Formula	Space group	Case	Theory	Remark	Result	measured
Zn2SiO4	I-42d	Sn_Zn, 1 in every 8 substituted	DD-RSH-CAM	-	theoretical widest gap near the Fermi level 4.328 eV; theoretical gap between filled and empty levels 4.328 eV	undoped Zn2SiO4 (willemite, R-3): band gap 5.4 eV
ordered Ga0.25Al0.75As	Cm	-	HSE06	-	theoretical widest gap near the Fermi level 2.062 eV; theoretical gap between filled and empty levels 2.062 eV	Ga0.25Al0.75As (alloy, F-43m): band gap 2.0 eV (300 K, indirect, Schottky barrier photoresponse)
zincblende BeTe	-	S_Te, S doping level: 6.25%	HSE06	-	theoretical widest gap near the Fermi level 2.616 eV; theoretical gap between filled and empty levels 2.616 eV	undoped BeTe (zincblende, F-43m): band gap 2.7 eV
ordered Cs0.5Rb0.5TlI2	P2/m	neutral Vac_Tl (site 2 of 2), calculated in a cell of 32 atoms	r2SCAN	-	theoretical widest gap near the Fermi level 3.301 eV; theoretical gap between filled and empty levels 0.000 eV	-
wolframite-type InVO4	P2/c	Cu substituting for V, 1 in 4	HSE06	-	theoretical widest gap near the Fermi level 1.504 eV; theoretical gap between filled and empty levels 1.470 eV	-
ordered Sr0.75Ca0.25S	P4/mmm	-	r2SCAN	-	theoretical widest gap near the Fermi level 2.883 eV; theoretical gap between filled and empty levels 2.883 eV	-
Cu2ZnSnO4	C2/m	neutral Zn_Sn, calculated in a cell of 32 atoms	HSE06	-	theoretical widest gap near the Fermi level 0.943 eV; theoretical gap between filled and empty levels 0.000 eV; net spin moment of the cell 2 μB; largest spin moment on one atom 0.323 μB	-
TiSi6C7	Imm2	-	LDA	-	theoretical widest gap near the Fermi level 1.179 eV; theoretical gap between filled and empty levels 1.179 eV	-
Cd7Se6Te	R3m	neutral Vac_Se (site 6 of 6), calculated in a cell of 42 atoms	HSE06	-	theoretical widest gap near the Fermi level 0.862 eV; theoretical gap between filled and empty levels 0.862 eV	-
Ba3In2O4S2	I4/mmm	neutral Vac_O, calculated in a cell of 33 atoms	r2SCAN	-	theoretical widest gap near the Fermi level 0.661 eV; theoretical gap between filled and empty levels 0.661 eV	-
orthorhombic GeSe	-	Bi_Se, 1 in every 16 substituted	r²SCAN+rVV10	-	theoretical widest gap near the Fermi level 0.689 eV; theoretical gap between filled and empty levels 0.000 eV	undoped GeSe (orthorhombic, Pnma): band gap 1.16 eV
Ba2LuInSe5	P2_1	neutral In_Lu, calculated in a cell of 36 atoms	r²SCAN+D3(BJ)	-	theoretical widest gap near the Fermi level 1.540 eV; theoretical gap between filled and empty levels 1.540 eV	-
ordered In0.5Al0.5P0.375As0.625	Cm	neutral As_Al (next to 1 As and 3 P), calculated in a cell of 32 atoms	vdW-DF2	-	theoretical widest gap near the Fermi level 0.402 eV; theoretical gap between filled and empty levels 0.402 eV	-
Pb3Sn2S4Se	C2	Ge_Pb (site 3 of 3), 1 in every 15 substituted	LC-ωPBE	doubtful: the cells may differ in a second way, such as a distortion that only some of them made, so their differences needn't come from the stated change	theoretical widest gap near the Fermi level 4.789 eV	-
Pb4SeTe3	Pm	neutral Se-on-Te antisite (site 1 of 3), 32-atom cell	r2SCAN	-	theoretical widest gap near the Fermi level 0.485 eV; theoretical gap between filled and empty levels 0.485 eV	-
AlSeO4F	P-1	neutral Vac_O (site 1 of 4), calculated in a cell of 28 atoms	LDA	-	theoretical widest gap near the Fermi level 2.955 eV; theoretical gap between filled and empty levels 2.955 eV	-
Cd4Zn3Te7	Imm2	-	HSE06	-	theoretical widest gap near the Fermi level 1.679 eV; theoretical gap between filled and empty levels 1.679 eV	-
15R-SiC	-	Mo_Si (site 5 of 5), Mo doping level: 2.86%	r²SCANh	-	theoretical widest gap near the Fermi level 1.784 eV; theoretical gap between filled and empty levels 1.784 eV; net spin moment of the cell 2 μB; largest spin moment on one atom 1.147 μB	undoped SiC (15R, R3m): band gap 3.02 eV (0 K, indirect)
Ga4P3As	Cc	neutral O interstitial, 32-atom cell	LDA	-	theoretical widest gap near the Fermi level 1.024 eV; theoretical gap between filled and empty levels 1.024 eV	GaP0.75As0.25 (alloy, F-43m): band gap 2.12 eV (300 K, indirect, single-crystal epitaxial film, optical measurement)
Ga2Al5As2Sb5	R3m	neutral As_Ga (next to 4 Sb), calculated in a cell of 42 atoms	HSE06	-	theoretical widest gap near the Fermi level 0.326 eV; theoretical gap between filled and empty levels 0.326 eV; net spin moment of the cell 0.000 μB; largest spin moment on one atom 0.000 μB	-
BaCdS2	Pnma	-	HISS	doubtful: this method may have relaxed the cell to another structure than the given one	theoretical widest gap near the Fermi level 3.336 eV; theoretical gap between filled and empty levels 3.336 eV	-
SrWO4	C2/c	-	WC	-	theoretical widest gap near the Fermi level 4.411 eV; theoretical gap between filled and empty levels 4.411 eV	-
Ga8N7P	Cm	neutral Vac_N (site 1 of 5), calculated in a cell of 32 atoms	r²SCAN+rVV10	-	theoretical widest gap near the Fermi level 0.459 eV; theoretical gap between filled and empty levels 0.000 eV	-
Cd2HfSnO6	R3	-	DD-RSH-CAM	-	theoretical widest gap near the Fermi level 4.753 eV; theoretical gap between filled and empty levels 4.753 eV	-